DFT results

With PBE, we obtain for tetragonal Ga₄AsPSb₂ (P-4m2, no. 115) a theoretical VBM–CBM gap of 0.00 eV.

Calculations on tetragonal NbZrGe₂O₈ (I-4m2, no. 119) with r²SCAN+rVV10 yield a volume per atom of 11.7 A^3/atom.

Calculations on trigonal Ba₃P₂As₄I₄ (P3m1, no. 156) with SCAN (remark: doubtful: it includes the strain energy of another functional's geometry) yield a heat of formation of -0.55 eV/atom.

With PBEsol, we obtain for Be4TeO7 (F-43m) (-1.5% biaxial strain in the (111) plane) an effective mass of electrons of 0.32 m0.

With rigid-ion Morse (force field), we obtain for tetragonal tin dioxide (P4₂/nmc, no. 137) (remark: doubtful: the cell is unstable against strain in DFT) an elastic stiffness constant C11 of 322.9 GPa, an elastic stiffness constant C12 of 210.8 GPa, an elastic stiffness constant C13 of 23.71 GPa, an elastic stiffness constant C33 of 170.5 GPa and an elastic stiffness constant C44 of -14.39 GPa.

With PBE+D3(BJ), we obtain for trigonal Mo₂S₃Se (P-3m1, no. 164) (P-3m1 order with 20% unlike pairs) a mass density of 5.691 g/cm3, a mean distance to the closest neighbouring atom of 2.421 Å, an a-axis lattice constant of 3.179 Å and a c-axis lattice parameter of 24.47 Å.

Calculations on trigonal Sn₂Pb₃Si₃ (P3m1, no. 156) with PBEsol yield a DOS near EF (about ±0.2 eV) of 0.134 states/eV per atom.

Calculations on SnGe3 (P63mc) with r²SCAN yield a volume per atom of 25.8 A^3/atom.

Calculations on low clinoenstatite magnesium metasilicate (-0.8% biaxial strain in the (010) plane) with r²SCAN yield a volume per atom of 10.3 A^3/atom. In the lab, unstrained MgSiO3 (P21/c) shows a volume of 10.39 Å³/atom (diffraction).

Calculations on trigonal In₅Ga₃Se₈ (P3m1, no. 156) (+3.6% shear strain between [0001] and [1-100]) with PET-OMAD-S+D3(BJ) (machine-learned potential) yield a strain energy Es of 1.380 meV atom⁻¹ and a shear stress of 0.462 GPa.

Calculations on SnPbSTe (R3m) with MACE-MPA-0 (machine-learned potential) yield a heat of formation of -0.30 eV/atom.

Calculations on orthorhombic TaWMo₂Ge₄Si₄ (Imm2, no. 44) (at 20 GPa) with PBE yield an a-axis lattice constant of 4.517 Å, a b-axis length of 9.037 Å, a c-axis lattice parameter of 7.935 Å, a mass density of 9.838 g/cm3, a mean distance to the closest neighbouring atom of 2.597 Å and a distance from germanium to the closest atom in its first coordination shell of 2.597 Å.

With PBE, we obtain for trigonal In₅GaP₆ (P31m, no. 157) a bulk modulus B0 of 62 GPa.

With PBEsol, we obtain for cubic K₂CuGaCl₆ (Fm-3m, no. 225) a mass density of 3.094 g/cm3, a mean distance to the closest neighbouring atom of 2.610 Å, an a-axis lattice constant of 9.693 Å and an average distance from the Cu site to its 6 nearest neighbors of 2.446 Å.

Calculations on Tl3ClBr2 (P-6m2) (+2.4% biaxial strain in the (0001) plane) with PBEsol yield a hole effective mass mh* harmonically averaged over directions of 0.439 m0.

Calculations on monoclinic Pd₂GeSi (P2₁, no. 4) (+3% biaxial strain in the (100) plane, other dimensions held) with PBEsol yield a mean distance to the closest neighbouring atom of 2.515 Å, a distance from palladium to the closest atom in its first coordination shell of 2.478 Å and a distance from palladium to the furthest atom in its first coordination sphere of 3.365 Å.